First-principles data

Task: estimate the r²SCAN result for the AgPt2O6(210) surface [P4_2/mnm, #136].
Answer: surface energy 1.26 J/m^2

Task: estimate the r²SCAN+rVV10 result for CsZr6GaSi9Te2 [P-4m2, #115].
Answer: net magnetization 0.00 Bohr magnetons per atom

Task: estimate the r²SCAN result for Tc3P [C2/m, #12].
Answer: ΔEf -0.35 eV per atom

Task: estimate the RPBE result for the Ca2Pt2O7(111) surface [Fd-3m, #227].
Answer: DFT (RPBE) adsorption energy for Cl* -0.38 eV

Q: What does r²SCAN+rVV10 give for AgMoO2(AsO4) [Pna2_1, #33]?
A: The compression modulus is 55 GPa.

Task: estimate the r²SCAN result for Mg20Zr9WO40 [C2/m] (remark: the magnetic order is undecided).
Answer: largest atom-resolved magnetic moment 0.90 Bohr magnetons and magnetization 0.03 T

Q: What does r²SCAN give for the LaY2Pt9(0001) surface [R-3m, #166]?
A: The surface energy is 1.50 J/m^2.

Task: estimate the r²SCAN result for Ni2RhP [Cmcm, #63].
Answer: cell volume per atom 11.5 Å^3/atom

Q: What does r²SCAN give for CaAl2SiN4 [P3_121, #152]?
A: The compression modulus is 183 GPa.

Task: estimate the r²SCAN result for Hf16Nb17Ge15 [Cm].
Answer: modulus of elasticity in shear 85 GPa and elastic modulus 217 GPa

Q: What does r²SCAN give for AgZnAl [P-3m1, #164]?
A: The net magnetization is 0.00 Bohr magnetons per atom.

As measured, B2O3 (P3121) has a volume of 9.05 Å³/atom (diffraction).
Q: What does r²SCAN give for B2O3 [P-6]?
A: The cell volume per atom is 15.8 Å^3/atom.

Task: estimate the r²SCAN result for Sr5(AsO4)3Cl [P6_3/m, #176].
Answer: net magnetization 0.00 Bohr magnetons per atom

Task: estimate the G₀W₀@r²SCAN (with r²SCAN's spin-orbit coupling added) result for Li2PbO3 [C2/m, #12].
Answer: calculated lowest direct energy gap at the G0W0 level including spin–orbit interaction 3.55 eV and calculated direct QP gap minus fundamental QP gap (G_0W_0, SOC included) 0.16 eV

Task: estimate the r²SCAN result for Hf3Pb2C2 [P-6m2, #187].
Answer: cell volume per atom 18.5 Å^3/atom

Q: What does HSE06 give for LaAcGaN3 [C2/c, #15]?
A: The calculated band gap is 2.66 eV.

Q: What does r²SCAN give for Y6Hf5N9 [R3m, #160]?
A: The D_calc is 8.88 g/cc, the energy relative to competing phases is 35 meV/atom, the cohesion energy is 6.74 eV per atom and the DOS at the Fermi level is 0.26 per eV per atom.

Task: estimate the r²SCAN result for Fe7Be6Al [P4/mmm, #123].
Answer: ΔEf -0.10 eV per atom

Q: What does r²SCAN give for Cs10LaIr9O30 [R-3m, #166]?
A: The modulus of elasticity in shear is 20 GPa and the elastic modulus is 54 GPa.

Q: What does r²SCAN give for the Gd2Mn2O7(101) surface [Ima2, #46]?
A: The surface energy is 1.28 J/m^2.

Q: What does r²SCAN give for Cs3Ti5O11 [P2_1/m, #11] (remark: the magnetic order is undecided)?
A: The net magnetization is 0.02 Bohr magnetons per atom.

Q: What does HSE06 give for NaCuZnTe2 [P3m1]?
A: The ΔEf is -0.61 eV per atom.

Task: estimate the r²SCAN result for the NiPtSi2(111) surface [P2_1/m, #11] (non-spin-polarized).
Answer: surface energy 1.45 J/m^2

Task: estimate the HSE06+D3 result for BiScS3 [Pnma, #62].
Answer: calculated band gap 2.12 eV

Q: What does r²SCAN give for Mn2Fe6GeAs7 [Pm]?
A: The largest atom-resolved magnetic moment is 3.07 Bohr magnetons, the magnetization is 0.00 T, the magnitude of the spin polarization at the Fermi level is 0.00 % and the energy of the lowest non-ferromagnetic order relative to the ferromagnetic state is -46 meV per magnetic atom.

Q: What does r²SCAN+rVV10 give for Hg3CdS4 [I-42m, #121]?
A: The modulus of elasticity in shear is 14 GPa and the elastic modulus is 38 GPa.

Task: estimate the r²SCAN result for Co2OsAl3 [P-3m1].
Answer: calculated band gap 0.00 eV

Task: estimate the PBEsol result for Ni3GaSi5 [Imm2, #44].
Answer: ΔEf -0.46 eV per atom

Task: estimate the r²SCAN result for TiNbMo [I4mm].
Answer: ΔEf -0.06 eV per atom

Q: What does G0W0 with spin-orbit coupling give for ZnBeS2 [I-42d, #122]?
A: The calculated band gap is 4.71 eV.

Q: What does HSE06 give for Bi2(TeO3)2IBr [P21/c]?
A: The ΔEf is -0.98 eV per atom.

Q: What does r²SCAN give for the LiNi2Sn2(0001) surface [P-3m1, #164] (non-spin-polarized)?
A: The workfunction is 4.52 eV.